compound; space group; case; functional; remark; result; experiment
monoclinic InGaO₃; C2/m; at 2.5 GPa; PBE; -; "cell parameter a 13.08 Å; b 3.255 Å; lattice parameter c 6.062 Å; ρ_calc 6.112 g/cc; average nearest-neighbor distance ⟨d_NN⟩ 1.917 Å; minimum distance from O to its nearest neighbors 1.842 Å"; -
ZnSiO3; Cm; -1% uniaxial strain along [001]; PBEsol; -; "cell parameter a 12.07 Å; b 2.801 Å; lattice parameter c 6.134 Å; ρ_calc 4.728 g/cc; average nearest-neighbor distance ⟨d_NN⟩ 1.739 Å; minimum distance from Si to its nearest neighbors 1.618 Å"; unstrained ZnSiO3 (ilmenite, R-3): density 5.253 g/cm³ (X-ray density, powder X-ray diffraction)
intermetallic LaY₂; P6̄m2; -; PBEsol; -; "cell parameter a 3.609 Å; lattice parameter c 17.22 Å; ρ_calc 5.416 g/cc; average nearest-neighbor distance ⟨d_NN⟩ 3.522 Å; minimum distance from Y to its nearest neighbors 3.470 Å; longest Y bond length in the first coordination shell 3.609 Å"; -
Ta2SiGe; Pmm2; +0.5% uniaxial strain along [010]; PBEsol; -; "cell parameter a 3.167 Å; b 4.068 Å; lattice parameter c 4.992 Å; ρ_calc 11.95 g/cc; average nearest-neighbor distance ⟨d_NN⟩ 2.675 Å; minimum distance from Ta to its nearest neighbors 2.665 Å"; -
LiBiHfTiO₆; F4̄3m; at 12 GPa; r2SCAN; -; "cell parameter a 7.771 Å; ρ_calc 7.620 g/cc; average nearest-neighbor distance ⟨d_NN⟩ 2.074 Å; minimum distance from Hf to its nearest neighbors 1.993 Å; longest Hf bond length in the first coordination shell 1.993 Å; ΔV/V_0 -5.435 %"; -
beta-iron monoboride; Pnma; biaxial ε_∥ = +1.6%, (001) plane; PBEsol; -; "cell parameter a 5.442 Å; b 2.986 Å; lattice parameter c 3.922 Å; ρ_calc 6.946 g/cc; average nearest-neighbor distance ⟨d_NN⟩ 1.957 Å; minimum distance from B to its nearest neighbors 1.804 Å"; "FeB (Pnma): a = 5.505 Å (powder XRD, on the paper's own axes); unstrained FeB (orthorhombic, Pnma): density 6.73 g/cm³"
Ga₄PAs₂Sb; Pmm2; -; PBEsol; -; "cell parameter a 4.046 Å; b 8.104 Å; lattice parameter c 5.689 Å; ρ_calc 5.177 g/cc; average nearest-neighbor distance ⟨d_NN⟩ 2.428 Å"; -
trigonal caesium antimony chloride; P321; -; PBEsol; -; "cell parameter a 7.524 Å; lattice parameter c 9.219 Å; ρ_calc 3.531 g/cc; average nearest-neighbor distance ⟨d_NN⟩ 2.819 Å; minimum distance from Cl to its nearest neighbors 2.507 Å; longest Cl bond length in the first coordination shell 2.768 Å"; a = 7.633, c = 9.345 Å (diffraction)
Zn₄GeSiO₈; I4̄; +0.75% uniaxial strain parallel to [001]; PBEsol; -; "cell parameter a 7.055 Å; lattice parameter c 6.580 Å; ρ_calc 4.971 g/cc; average nearest-neighbor distance ⟨d_NN⟩ 1.777 Å; minimum distance from O to its nearest neighbors 1.651 Å; longest O bond length in the first coordination shell 1.956 Å"; -
intermetallic EuScAl₈; C2/m; -1.5% uniaxial strain parallel to [010]; LDA; -; "cell parameter a 12.09 Å; b 4.184 Å; lattice parameter c 7.890 Å; ρ_calc 3.632 g/cc; average nearest-neighbor distance ⟨d_NN⟩ 2.644 Å; minimum distance from Eu to its nearest neighbors 3.224 Å"; -
GeBiSbTe₄; -; nanosheet, uniaxially strained by +3% along a shortest lattice vector; PBEsol; -; "cell parameter a 4.354 Å; b 7.271 Å; average nearest-neighbor distance ⟨d_NN⟩ 2.953 Å; thickness between the outermost atoms 10.94 Å; minimum distance from Te to its nearest neighbors 2.786 Å; longest Te bond length in the first coordination shell 3.231 Å"; -
PbSnSb₂ (lead tin antimonide); R3m; at 1 GPa; PBE+D3(BJ); -; "cell parameter a 4.377 Å; lattice parameter c 27.92 Å; ρ_calc 6.124 g/cc; average nearest-neighbor distance ⟨d_NN⟩ 2.845 Å; minimum distance from Pb to its nearest neighbors 2.948 Å; longest Pb bond length in the first coordination shell 2.948 Å"; -
C54 RuAl₂; -; -; r2SCAN; -; "cell parameter a 4.706 Å; b 7.979 Å; lattice parameter c 8.783 Å; ρ_calc 6.244 g/cc; average nearest-neighbor distance ⟨d_NN⟩ 2.570 Å"; a = 4.715 Å (on the paper's own axes), density 6.206 g/cm³ (X-ray)
La2MnFeO6; R-3; +2% uniaxial strain along [0001]; PBEsol; not the ground state; "cell parameter a 5.492 Å; lattice parameter c 13.47 Å; ρ_calc 6.861 g/cc; average nearest-neighbor distance ⟨d_NN⟩ 2.030 Å; minimum distance from O to its nearest neighbors 1.932 Å; longest O bond length in the first coordination shell 2.023 Å"; -
YScIn₂N₄ (yttrium scandium indium nitride); Cm; biaxial ε_∥ = +2%, (100) plane; r2SCAN; -; "cell parameter a 10.89 Å; b 3.394 Å; lattice parameter c 5.825 Å; ρ_calc 6.562 g/cc; average nearest-neighbor distance ⟨d_NN⟩ 2.311 Å; minimum distance from N to its nearest neighbors 2.231 Å"; -
Tb₃V₂Ge₃ (terbium vanadium germanide); Cmcm; -; PBE; -; "cell parameter a 4.029 Å; b 12.05 Å; lattice parameter c 13.79 Å"; -
GaAl₂F₉ (gallium aluminum fluoride); P4/mmm; -0.5% uniaxial strain parallel to [110]; PBEsol; -; "cell parameter a 3.706 Å; lattice parameter c 11.07 Å; ρ_calc 3.220 g/cc; average nearest-neighbor distance ⟨d_NN⟩ 1.832 Å; minimum distance from Ga to its nearest neighbors 1.853 Å; longest Ga bond length in the first coordination shell 1.925 Å"; -
intermetallic PtCd₂Zn; P4/mmm; +1% uniaxial strain parallel to [001]; PBEsol; -; "cell parameter a 3.466 Å; lattice parameter c 5.717 Å; ρ_calc 11.74 g/cc; average nearest-neighbor distance ⟨d_NN⟩ 2.833 Å; minimum distance from Pt to its nearest neighbors 2.830 Å; longest Pt bond length in the first coordination shell 2.858 Å"; -
CuZr; Pm-3m; -; PBEsol; -; "cell parameter a 3.227 Å; ρ_calc 7.650 g/cc; average nearest-neighbor distance ⟨d_NN⟩ 2.794 Å; minimum distance from Cu to its nearest neighbors 2.794 Å; longest Cu bond length in the first coordination shell 2.794 Å"; "a = 3.262 Å (CsCl type); CuZr (amorphous, metallic glass): density 7.33 g/cm³"
NaSr2OsS6; Fm-3m; at 6 GPa; PBEsol; -; "cell parameter a 9.309 Å; ρ_calc 4.783 g/cc; average nearest-neighbor distance ⟨d_NN⟩ 2.487 Å; minimum distance from Na to its nearest neighbors 2.382 Å; longest Na bond length in the first coordination shell 2.382 Å; ΔV/V_0 -8.417 %"; -
Ta₂WCN₂; Amm2; +1.5% uniaxial strain parallel to [010]; PBE; -; "cell parameter a 2.898 Å; b 9.324 Å; lattice parameter c 5.156 Å; ρ_calc 13.96 g/cc; average nearest-neighbor distance ⟨d_NN⟩ 2.074 Å; minimum distance from Ta to its nearest neighbors 2.179 Å"; -
SrZnTe₂ (strontium zinc telluride); P3m1; at 0.5 GPa; PBE; -; "cell parameter a 4.657 Å; lattice parameter c 8.277 Å; ρ_calc 4.361 g/cc; average nearest-neighbor distance ⟨d_NN⟩ 2.806 Å; first-shell ⟨d⟩ at the Te site 2.867 Å"; -
Ni3Cu3Sn2; Pmm2; +1% uniaxial strain along [001]; PBEsol; -; "cell parameter a 4.261 Å; b 5.318 Å; lattice parameter c 4.614 Å; ρ_calc 9.594 g/cc; average nearest-neighbor distance ⟨d_NN⟩ 2.573 Å; minimum distance from Ni to its nearest neighbors 2.537 Å"; -
intermetallic Ru₂Co₂PtAl₅; P4mm; -2.4% uniaxial strain parallel to [001]; PBE; -; "cell parameter a 3.007 Å; lattice parameter c 14.28 Å; ρ_calc 8.357 g/cc; average nearest-neighbor distance ⟨d_NN⟩ 2.534 Å; minimum distance from Pt to its nearest neighbors 2.626 Å; longest Pt bond length in the first coordination shell 3.007 Å"; -
copper; -; -; PBE; -; cell parameter a 3.624 Å; a = 3.61 Å (cubic)
Y₃Sc₄N₇ (yttrium scandium nitride); C2/m; -; r2SCAN; -; "cell parameter a 14.48 Å; b 3.303 Å; lattice parameter c 8.119 Å; ρ_calc 5.027 g/cc; average nearest-neighbor distance ⟨d_NN⟩ 2.295 Å; β (conventional cell) 112.1 deg"; -
Ba₂SrTi₃O₉ (barium strontium titanium oxide); Pmm2; +0.5% uniaxial strain parallel to [100]; r2SCAN; -; "cell parameter a 3.979 Å; b 11.87 Å; lattice parameter c 4.012 Å; ρ_calc 5.696 g/cc; average nearest-neighbor distance ⟨d_NN⟩ 2.092 Å; minimum distance from Ba to its nearest neighbors 2.788 Å"; -
TiV₂NbO₈ (titanium vanadium niobium oxide); Pm; -; PBEsol; -; "cell parameter a 5.851 Å; b 3.842 Å; lattice parameter c 8.761 Å; ρ_calc 3.125 g/cc; average nearest-neighbor distance ⟨d_NN⟩ 1.843 Å; β (conventional cell) 90.44 deg"; -
Rh2NiCu2Al5; C2/m; +0.8% uniaxial strain along [010]; PBEsol; -; "cell parameter a 11.54 Å; b 4.040 Å; lattice parameter c 6.970 Å; ρ_calc 6.349 g/cc; average nearest-neighbor distance ⟨d_NN⟩ 2.458 Å; minimum distance from Rh to its nearest neighbors 2.521 Å"; -
thortveitite-type magnesium diarsenate; C2/m; -0.8% uniaxial strain parallel to [100]; PBEsol; -; "cell parameter a 6.422 Å; b 8.638 Å; lattice parameter c 4.808 Å; ρ_calc 3.956 g/cc; average nearest-neighbor distance ⟨d_NN⟩ 1.766 Å; minimum distance from Mg to its nearest neighbors 2.044 Å"; "Mg2As2O7 (C2/m): a = 6.567, b = 8.524, c = 4.739 Å (X-ray diffraction, on the paper's own axes); unstrained Mg2As2O7 (thortveitite type, C2/m): density 3.982 g/cm³ (directly measured density)"
VW₂SiGe₅; Cm; -; PBEsol; -; "cell parameter a 12.29 Å; b 4.618 Å; lattice parameter c 4.670 Å; ρ_calc 10.36 g/cc; average nearest-neighbor distance ⟨d_NN⟩ 2.615 Å; β (conventional cell) 101.6 deg"; -
NbWS₂Se₂; P3m1; -; rev-vdW-DF2; -; "cell parameter a 3.309 Å; lattice parameter c 12.58 Å; ρ_calc 6.944 g/cc; average nearest-neighbor distance ⟨d_NN⟩ 2.490 Å"; -